Calculated properties

chalcopyrite-type copper indium telluride by HSE06+D3 -> volume 29.0 Å³ per atom [expt.: volume 29.33 Å³/atom (diffraction)]
Br2 F2 K2 Pd1 (space group Pmm2) by r2SCAN+rVV10 -> volume 24.1 Å³ per atom
ScTaOs2 (space group P4/mmm) by r²SCAN -> volume 16.2 Å³ per atom
CaZn2N2 (space group Ibca) by r²SCAN -> volume 13.8 Å³ per atom
Hg1 O2 Zn1 (space group I-4m2) by r²SCAN -> volume 16.4 Å³ per atom
TiReFeAl (space group F-43m) by r²SCAN -> volume 14.0 Å³ per atom
LiMn3O6 (space group C2/m) by r2SCAN+U -> volume 10.7 Å³ per atom
Au1 Bi1 Li2 (space group P63/mmc) by r²SCAN -> volume 21.7 Å³ per atom [expt.: Au1 Bi1 Li2 (F-43m): volume 18.38 Å³/atom (diffraction)]
Co2 F10 Mn3 (space group C2/m) by r2SCAN+U -> volume 12.4 Å³ per atom
Rb2PdS3 (space group P21/m) by optB86b-vdW -> volume 27.5 Å³ per atom
Ag1 As3 Cs3 Zn2 (space group P-62m) by r2SCAN+rVV10 -> volume 30.6 Å³ per atom
AcSb2 (space group Cmce) by r2SCAN+rVV10 -> volume 33.4 Å³ per atom
Al3 Ni2 U1 (space group P6/mmm) by r²SCAN -> volume 15.7 Å³ per atom
CsLi2Au3S3 (space group Pmma) by r2SCAN+rVV10 -> volume 22.6 Å³ per atom
ReO2 (space group Pbcn) by GGA-PBE -> volume 10.6 Å³ per atom [expt.: volume 10.41 Å³/atom (diffraction)]
Fe2 Lu3 Si3 (space group Cmcm) by r²SCAN -> volume 17.4 Å³ per atom